Simulation summary

With HSE06+D3, we obtain for a sheet of Hf3S3Se2Te [Cm] (2 layers) a theoretical lowest direct band-gap energy E_dir of 0.834 eV.
Calculations on the (10-10) surface of NaRhS2 [P-3m1] (9.3 Å film) with HSE06 yield a theoretical lowest direct band-gap energy E_dir of 1.150 eV.
With HSE06, we obtain for the (11-20) surface of Na2SrO2 [P-3m1] (7.5 Å film) a theoretical lowest direct band-gap energy E_dir of 3.036 eV.
As measured, bulk Mg2Ge (fluorite, Fm-3m) has a smallest direct gap of 1.6 eV (Γ15 to Γ1 transition, from optical spectra). With r²SCAN, we obtain for a (111)-oriented cubic Mg₂Ge surface (11.0 Å film) a theoretical lowest direct band-gap energy E_dir of 1.272 eV.
With HISS, we obtain for BaPb2F5I [P4/nmm] a theoretical lowest direct band-gap energy E_dir of 4.492 eV.
Calculations on a (100)-oriented ordered GaP₀.₂Sb₀.₈ surface [Imm2, No. 44] (6.3 Å film) with HLE17 yield a theoretical lowest direct band-gap energy E_dir of 0.951 eV.
Calculations on KNa4I5 [Immm] with HSE12 yield a theoretical lowest direct band-gap energy E_dir of 4.878 eV.
Calculations on a (001)-oriented BaAg₂GeS₄ surface [I222, No. 23] (15.9 Å film) with HSE12 yield a theoretical lowest direct band-gap energy E_dir of 2.441 eV.
With HSE06, we obtain for the (100) surface plane of strontium cadmium arsenide (Sr₂CdAs₂) [Cmc2₁, No. 36] (4.4 Å film) a theoretical lowest direct band-gap energy E_dir of 0.861 eV.
With GW (G0W0@r2SCAN), we obtain for potassium chloride (KCl₃) [P1̄, No. 2] a theoretical lowest direct band-gap energy E_dir of 5.396 eV.
When bulk MgTe (F-43m) is measured, the band gap is 3.6 eV. With HISS+SOC, we obtain for the (010) surface of MgTe [Pmmn] (14.0 Å film) a theoretical lowest direct band-gap energy E_dir of 3.392 eV.
Calculations on a (112̄0)-oriented CsO₃Br surface [R3m, No. 160] (12.9 Å film) with HISS+SOC yield a theoretical lowest direct band-gap energy E_dir of 6.743 eV.
With EV93, we obtain for a (112̄0)-oriented MgPb₂S₂Se surface [P3m1, No. 156] (6.1 Å film) a theoretical lowest direct band-gap energy E_dir of 1.162 eV.
Calculations on a (112̄0)-oriented Ga₄AlN₂P₃ surface [R3m, No. 160] (7.2 Å film) with HSE06 yield a theoretical lowest direct band-gap energy E_dir of 1.958 eV.
Calculations on H₄Al₂Si₂O₉ [P1, No. 1] with rev-vdW-DF2 yield a theoretical lowest direct band-gap energy E_dir of 4.943 eV.
With HSE06, we obtain for a (100)-oriented Bi₂O₂Se surface [C2/c, No. 15] (4.1 Å film) a theoretical lowest direct band-gap energy E_dir of 2.736 eV.
Experimentally, Ga2SeTe2 (defect zincblende with ordered vacancy planes, F-43m) has a band gap of 1.22 eV (optical transmission and reflectance). With GLLB-SC, we obtain for Ga₂SeTe₂ [Cc, No. 9] a theoretical lowest direct band-gap energy E_dir of 2.191 eV.
With HSEsol+SOC, we obtain for Ga₄AlP₃Sb₂ [Cm, No. 8] a theoretical lowest direct band-gap energy E_dir of 1.262 eV and a directionally averaged hole effective mass (harmonic mean) of 0.182 m₀.
Calculations on a (112̄0)-oriented Sn₂Ge₃SeTe₄ surface [R3m, No. 160] (8.7 Å film) with SCAN+rVV10 yield a theoretical lowest direct band-gap energy E_dir of 0.926 eV.
Calculations on a (112̄0)-oriented Ga₃Al₂P₂Sb₃ surface [R3m, No. 160] (6.2 Å film) with HSE06 yield a theoretical lowest direct band-gap energy E_dir of 0.810 eV.
With LDA, we obtain for AuAsO₄ [I4̄, No. 82] a theoretical lowest direct band-gap energy E_dir of 2.173 eV.
Calculations on a (100)-oriented ordered InCl₀.₆I₀.₄ surface [C2/m, No. 12] (19.0 Å film) with WC yield a theoretical lowest direct band-gap energy E_dir of 1.703 eV.
Calculations on ordered CdS₀.₂Te₀.₈ [I4̄m2, No. 119] with HSE06 yield a theoretical lowest direct band-gap energy E_dir of 1.421 eV.
With HISS, we obtain for a (100)-oriented InGa₄P₄Sb surface [Imm2, No. 44] (7.9 Å film) a theoretical lowest direct band-gap energy E_dir of 2.022 eV.
When AgCd2GaS4 (Pmn21) is measured, the band gap is 2.28 eV (single crystal, 297 K, optical absorption edge). Calculations on silver cadmium gallium sulfide (AgCd₂GaS₄) [I4̄2m, No. 121] with HSE06 yield a theoretical lowest direct band-gap energy E_dir of 2.091 eV.
Calculations on a 2D sheet of Ge₄SSe₂Te [Pm, No. 6] (3 layers) with rVV10 yield a theoretical lowest direct band-gap energy E_dir of 0.791 eV.
Calculations on the (100) surface plane of barium gallium aluminum telluride (BaGaAlTe₄) [P4/nbm, No. 125] (16.8 Å film) with r2SCAN+D4 yield a theoretical lowest direct band-gap energy E_dir of 1.680 eV.
Calculations on a slab cut parallel to the (112̄0) plane of francium lutetium selenide (FrLuSe₂) (about 8 Å thick (on the ordered crystal's own axes), with Cs for the outermost Fr) with HSEsol yield a theoretical lowest direct band-gap energy E_dir of 2.884 eV.
With HSEsol, we obtain for a slab cut parallel to the (100) plane of Tl₂HSBr (about 12 Å thick (on the ordered crystal's own axes)) a theoretical lowest direct band-gap energy E_dir of 2.731 eV.
Calculations on the (010) surface of InAlTe3 [P21/c] (12.2 Å film) with HSE06 yield a theoretical lowest direct band-gap energy E_dir of 1.601 eV.
With PBEsol+D3(BJ), we obtain for a (010)-oriented In₂Ga₃P₂Sb₃ surface [Cm, No. 8] (8.5 Å film) a theoretical lowest direct band-gap energy E_dir of 1.119 eV.
Calculations on K₂CdGeSe₄ [I4̄, No. 82] with HISS yield a theoretical lowest direct band-gap energy E_dir of 2.906 eV.